Calculated properties

We ran HSE on Ti12Sn3Pb in Imm2, #44 and found that its calculated bandgap energy is 0.00 eV.
We ran PET-OMat-S (machine-learned potential) on a neutral Te vacancy (2-fold site) in Al2Te3 in I41md (40-atom cell, Te-rich) and found that its E_f is 2.35 eV.
We ran r²SCAN on P substituting for Se in stannite copper cadmium tin selenide in I-42m, #121 (1 in 16) and found that its unit-cell parameter a is 5.816 Å, its cell length c is 11.51 Å, its average distance from the impurity site to the 4 nearest atoms is 2.361 Å and its relative change in volume per atom is -0.965 %.
We ran r2SCAN+D3(BJ)-ATM on Ga substituting for Mg in karrooite (magnesium dititanate) (16.7% Ga) and found that its net spin magnetisation per cell is 1 μ_B and its highest spin magnetic moment among all atomic sites is 0.088 μ_B.
We ran SCAN on a neutral La vacancy in lanthanum niobate in P2_1, #4 (24-atom cell) and found that its calculated gap between the highest occupied and lowest unoccupied levels is 1.028 eV.
When the (101) facet of SrCa2Au3 in P4/mmm, #123 (3.4 Å film) is calculated with r²SCAN, the density of states within about 0.2 eV of the Fermi energy is 0.657 states/eV per atom.
We ran HSE on the (110) facet of dimanganese arsenide in F-43m, #216 (3.9 Å film) and found that its density of states within about 0.2 eV of the Fermi energy is 0.285 states/eV per atom, its spin polarisation in the vicinity of the Fermi level is -44.57 % and its highest spin magnetic moment among all atomic sites is 4.042 μ_B.
When VTe3 in P2_1/m, #11 is calculated with rev-vdW-DF2, the unit-cell parameter a is 6.126 Å, the cell parameter along the b axis is 3.554 Å, the cell length c is 9.933 Å, the crystal density is 6.884 g/cm^3, the nearest-neighbor distance averaged over all atoms is 2.744 Å and the lattice parameter β (conventional cell) is 104.6 °.
We ran PET-OMat-S (machine-learned potential) on Nb4NiPt3 in Fmm2, #42 and found that its bulk modulus K is 206 GPa.
When FePt8 in I4/mmm, #139 is calculated with MEAM (force field), the bulk modulus K is 277 GPa.
We ran N12 on the (110) facet of RuFeP4 in P2/m, #10 (4.9 Å film) (remark: doubtful: it includes the strain energy of another functional's geometry) and found that its specific surface energy is 0.76 J/m2.
When Zr substituting for Y in Y2Pt9Sb in P4/mmm (1 in 4) is calculated with r²SCAN, the unit-cell parameter a is 4.066 Å, the cell length c is 12.21 Å, the average distance from the impurity site to the 12 nearest atoms is 2.851 Å and the relative change in volume per atom is -0.918 %.
In experiments on bulk RhTeCl (C2/m), the band gap is 0.7 eV (295 K, transmission EELS excitation onset). We ran HSE06+D3(BJ) on a sheet of RhTeCl in C2/m (1 layer) and found that its calculated lowest direct band-gap energy E_dir is 2.290 eV.
We ran HSE on N substituting for S (site 7 of 7) in MgZn6S7 in R3m, #160 (1 in 21) (remark: doubtful) and found that its net spin magnetisation per cell is 0.000 μ_B and its highest spin magnetic moment among all atomic sites is 0.100 μ_B.
When the (010) surface of Cd3S2Te in Imm2 (12.8 Å film) is calculated with r²SCAN, the E_vac − E_VBM is 5.50 eV.
When the (010) facet of V5Mo in C2/m, #12 (8.5 Å film) is calculated with HISS, the calculated bandgap energy is 0.00 eV.
When the (100) surface of BaCaCdAs2 in Cmc21 (8.8 Å film) is calculated with TM, the E_vac − E_VBM is 3.77 eV.
In the lab, ScCuO2 (phase not stated) shows an optical gap of 3.3 eV. When hexagonal delafossite ScCuO2 is calculated with M05, the calculated largest spacing between adjacent energy levels near the Fermi level is 4.667 eV and the calculated gap between the highest occupied and lowest unoccupied levels is 4.667 eV.
We ran HSE on the (010) surface of ZrTiNbN3 in C2/c (9.3 Å film) and found that its calculated bandgap energy is 0.00 eV.
When the (0001) surface of SnTe2 in P-3m1 (17.1 Å film) is calculated with MS-PBEl, the density of states within about 0.2 eV of the Fermi energy is 0.542 states/eV per atom.
As measured, La2O3 (P-3m1) has a band gap of 5.8 eV (hexagonal). We ran RS-DDH on hexagonal La2O3 in P-3m1 and found that its calculated largest spacing between adjacent energy levels near the Fermi level is 5.762 eV and its calculated gap between the highest occupied and lowest unoccupied levels is 5.762 eV.
When the (10-10) facet of YPo in Fm-3m, #225 (3.8 Å film) is calculated with r²SCAN, the specific surface energy is 0.61 J/m2.
We ran r2SCAN+rVV10 on a neutral N vacancy (next to 3 Ti and 3 Zr) in Zr2TiRuN4 in P2_1/m, #11 (32-atom cell, from the pure elements) (remark: doubtful: it includes the strain energy of another functional's geometry) and found that its E_f is 3.79 eV.
We ran HISS on the (10-10) surface of BaPd2Ga in P63/mmc (3.8 Å film) and found that its density of states within about 0.2 eV of the Fermi energy is 0.457 states/eV per atom.
We ran GGA-PBEsol on Mg4HgPbSe4Te2 in Cm, #8 and found that its static dielectric constant is 11.2.
When Nb substituting for Si in β-yttrium disilicate in C2/m, #12 (1 in 6) is calculated with r2SCAN+D3(BJ), the net spin magnetisation per cell is 1 μ_B and the highest spin magnetic moment among all atomic sites is 0.449 μ_B.
We ran LDA on a neutral Al vacancy (site 1 of 2) in IrCoNi2Al4 in I4mm, #107 (32-atom cell) and found that its density of states within about 0.4 eV of the Fermi energy is 0.490 states/eV per atom.
When the (001) facet of Ti2ZnO in Cmcm, #63 (6.2 Å film) is calculated with HSE, the workfunction is 3.55 eV.
We ran GGA-PBEsol on Rh substituting for Pd in B2 PdCu in Pm-3m, #221 (1 in 16) (remark: doubtful: the average over energy may be far from the value at the Fermi level itself, and can even change the other way) and found that its density of states within about 0.4 eV of the Fermi energy is 1.128 states/eV per atom.
We ran SOGGA11 on a neutral Ga vacancy (next to 5 Ga) in BaPdGa6 in P4/mmm (32-atom cell, from the pure elements) (remark: doubtful: it includes the strain energy of another functional's geometry) and found that its E_f is 1.26 eV.
When NbV2B6 in R-3m, #166 is calculated with GGA-PBEsol, the mean atomic volume is 8.2 A^3/atom.
When As substituting for Zn in zinc peroxide in Pa-3, #205 (1 in 16) is calculated with r²SCAN (remark: doubtful), the substitutional energy is 4.44 eV.